La-Zr-Pd compound LaZrPd₆ [P4/mmm, #123] / MACE-MPA-0 (machine-learned potential) / shear modulus (Hill average) 60.22 GPa / Young's modulus (Hill average) 159.2 GPa / elastic constant C11 231.0 GPa / elastic constant C12 110.5 GPa / elastic constant C13 110.0 GPa / elastic constant C33 218.3 GPa
strontium cobalt rhodium phosphide SrCoRh₄P₂ [Immm, #71] / r2SCAN meta-GGA / density of states within about 0.2 eV of the Fermi level 0.524 states/eV per atom
manganese carbide Mn₂C [Pnnm, #58], spiral magnetic structure, 90° turn angle / DFT (PBEsol) / density of states within about 0.4 eV of the Fermi level 1.330 states/eV per atom / largest spin moment on one atom 0.000 μB / energy relative to the parallel start 6.147 meV per Mn atom
Bi₂CuAgO₂S₂ [P-4m2, #115] / MACE-MPA-0+D3(BJ) (machine-learned potential) (remark: without LO-TO splitting) / top optical phonon 416 cm-1
niobium phosphide NbP₂ [C2/m, #12], (001) biaxial strain, ε = +2% / N12 / volume 15.4 Å³/atom
C₄Br₆ [R-3m, #166], pressure: 4.5 GPa / r2SCAN+D3(BJ) / volume 21.2 Å³/atom
CBrN [R3m, #160] / rVV10 / volume 21.2 Å³/atom
Ga5N2P2As [Imm2], -2% uniaxial strain along [010] / HSE06 hybrid DFT / calculated smallest direct gap 1.110 eV
FePb₂SbO₆ [Fm-3m, #225] / MS1 (remark: not the ground state; doubtful: the cell isn't fully relaxed) / volume 12.5 Å³/atom
Pb₃SeTe₂ [Immm, #71] / PET-OMAD-S (machine-learned potential) / energy of formation -0.42 eV/atom
TlInF6 [R-3], on the lattice of TlGaF6 / HSE06 hybrid DFT / calculated smallest direct gap 4.857 eV
In-Ga-Bi compound InGaBi₂ [Pmm2, #25], cell parameters taken from InGaSb₂ / DFT (PBEsol) / bulk modulus 65 GPa
Au₂Rh₂Sr₄CN [I4/mmm, #139] / HSE06 hybrid DFT / bulk modulus 68 GPa
C15 Al₂Pu / r2SCAN meta-GGA (remark: not the ground state; doubtful) / shear modulus (Hill average) 56.38 GPa / Young's modulus (Hill average) 136.3 GPa / elastic constant C11 164.8 GPa / elastic constant C12 34.69 GPa / elastic constant C44 51.23 GPa / Poisson's ratio (Hill average) 0.209
TiSeHBr [R3m, #160], cell parameters taken from HfSeHBr / r2SCAN+D3(BJ) / calculated smallest direct gap 1.284 eV
Li-Cu-Ag-Zn compound LiCuAg₃Zn₄ [Imm2, #44], (010) biaxial strain, ε = +1% / DFT (PBEsol) / volume 14.5 Å³/atom
AgLiB₂S₄ [I-4, #82], [110]–[001] shear strain: +1.12% / GLLB-SC / mean electron mass 0.46 m_e
CdBaAsF [P4/nmm, #129], -0.75% axial strain in the [001] direction / DFT (PBEsol) / volume 22.7 Å³/atom
Cu-Al compound CuAl₆ [I4/mmm, #139], -2.25% (001) biaxial strain, out-of-plane dimension fixed / EAM (force field) / energy relative to the unstrained cell 11.39 meV/atom / mean in-plane stress, positive in tension -5.814 GPa
GaDyH₄F₂ [I4/mmm, #139] / HSE06 hybrid DFT / net moment 0.62 μB/atom
W-Nb compound WNb₆ [C2/m, #12] / WC / density of states within about 0.2 eV of the Fermi level 1.330 states/eV per atom
C14H12F12I2N2 [P-1], at 6 GPa / r2SCAN+D3(BJ) / lattice constant a 4.671 Å / lattice constant b 8.850 Å / lattice constant c 10.03 Å / density 2.950 g/cm³ / mean distance to the nearest neighbour 1.253 Å / shortest distance from I to its first shell of neighbours 2.148 Å; vs observed: C14H12F12I2N2 (P-1): a = 5.241, b = 9.739, c = 10.387 Å (single crystal, 90 K, single-crystal XRD, on the paper's own axes)
Ba-Au-Tl-In compound Ba₂Au₆Tl₅In [Pm, #6] / DFT (PBEsol) / energy of formation -0.35 eV/atom
NiO [Fm-3m], +1.6% biaxial strain in the (001) plane, other dimensions held / r2SCAN meta-GGA (remark: not the ground state) / mean distance to the nearest neighbour 2.095 Å / shortest distance from Ni to its first shell of neighbours 2.095 Å / longest distance from Ni to its first shell of neighbours 2.128 Å
CdSnSSe [P2/m, #10], (001) biaxial strain, ε = -0.8% / r2SCAN meta-GGA / lattice constant a 6.950 Å / lattice constant b 4.061 Å / lattice constant c 7.130 Å / density 5.987 g/cm³ / mean distance to the nearest neighbour 2.830 Å / shortest distance from Cd to its first shell of neighbours 2.786 Å
RuIrNi3Al5 [P4mm], +2% biaxial strain in the (001) plane / DFT (PBEsol) / density of states within about 0.2 eV of the Fermi level 0.397 states/eV per atom / mean in-plane stress, positive in tension 3.868 GPa
MoW₃Ge₂Si₆ [Pm, #6], +2% axial strain in the [010] direction / AM05 / density of states within about 0.4 eV of the Fermi level 0.158 states/eV per atom
Ti-Cu-Al compound TiCuAl₂ [P4/mmm, #123] / MACE-MPA-0 (machine-learned potential) (remark: doubtful: it relaxed to a cell whose proportions differ from the given one's by over 8%) / volume 14.5 Å³/atom
BaCa3Se4 [Imma] / DFT (PBEsol) / volume 28.2 Å³/atom
NiAs-type SnIr, (11-20) biaxial strain, ε = +1.5% / revTPSS / volume 19.2 Å³/atom; vs observed: unstrained SnIr (P63/mmc): volume = 19.05 Å³/atom (diffraction)
CuYP₂Se₆ [P-31c, #163] / HSE06+D3(BJ) / calculated smallest direct gap 1.929 eV
Sc6O3N2 [C2/m] / HSE06 hybrid DFT / volume 12.2 Å³/atom